Calculated properties

[DFT (PBEsol)] Fe5Ni6Ga in C2/m: net magnetic moment = 1.29 μB per atom
[DFT (PBEsol)] LaCuAg3Si2 in Amm2, +1.5% biaxial strain in the (001) plane: density of states within about 0.2 eV of the Fermi level = 0.337 states/eV per atom, mean in-plane stress, positive in tension = 1.599 GPa
[MS0] PdAu4 in Immm (remark: doubtful: it includes the strain energy of another functional's geometry): formation energy = -0.05 eV per atom
[r2SCAN meta-GGA] HfTiGe in P-62m, -1% uniaxial strain along [11-20]: volume = 17.5 Å³ per atom
[r2SCAN meta-GGA] AsAl3N2P2 in P3m1, no. 156: calculated band gap = 0.00 eV
[B1WC] HgMg5S4Se2 in P3m1, no. 156: onset of strong absorption (10 per μm) = 4.092 eV, reflectance at 589 nm = 15.54 %, refractive index at 589 nm = 2.301, extinction coefficient at 589 nm = 0.004, refractive index at 193 nm = 2.947, extinction coefficient at 193 nm = 0.901
[MN15] C28H18N2O2 in P2_1/c, no. 14, at a pressure of 6 GPa: calculated smallest direct gap = 2.041 eV [measured: C28H18N2O2 (P21/c): optical gap = 1.7 eV (film, UV-vis absorption edge)]
[rVV10] C18H4Cl4As4S4 in P-1, no. 2, at a pressure of 2 GPa: lowest optical phonon at the zone centre (negative if imaginary) = 45.05 cm⁻¹
[CHGNet 0.3.0+D3(BJ) (machine-learned potential)] CuCNS in P63mc, -3% uniaxial strain along [11-20]: volume = 15.8 Å³ per atom [measured: unstrained CuCNS (Pbca): volume = 16.53 Å³/atom (diffraction)]
[DFT (PBEsol)] PtCo2Ti3Si3 in Cm, no. 8: volume = 14.5 Å³ per atom
[r²SCAN+D3(BJ)] La2CCl2 in P-3m1: bulk modulus = 35 GPa
[DFT-LDA] Au2BaP2 in I4/mmm, no. 139 (remark: doubtful: it includes the strain energy of another functional's geometry): formation energy = -0.51 eV per atom
[HSE06 hybrid DFT] PbZr4SiN2 in P2/m, no. 10: bulk modulus = 153 GPa
[DFT-LDA] SbGaS2Se in Cm, no. 8 (remark: doubtful: it includes the strain energy of another functional's geometry): formation energy = -0.34 eV per atom
[MACE-MPA-0 (machine-learned potential)] HfCo2Ni2In3 in P-4m2 (remark: without LO-TO splitting): highest zone-center phonon frequency = 200 cm⁻¹
[HSE06 hybrid DFT] cubic perovskite BaSiO3 in Pm-3m: calculated smallest direct gap = 3.304 eV